Calculated properties

MACE-MPA-0 (machine-learned potential) predicts that ZrGeSi₂N₄O₂ in P1 has a volume of 14.3 Å³/atom. GGA-PBEsol predicts that spinel FeNi₂S₄ has a volume of 14.1 Å³/atom. As measured, FeNi2S4 (Fd-3m) has a volume of 15.14 Å³/atom (diffraction). GGA-PBE predicts that La₂SSe₂ in P6̄m2 has a volume of 35.1 Å³/atom. r2SCAN+D3(BJ) predicts that Sb₂OS₂ in C2/m has a volume of 21.8 Å³/atom. In the lab, Sb2OS2 (P-1) shows a volume of 21.36 Å³/atom (diffraction).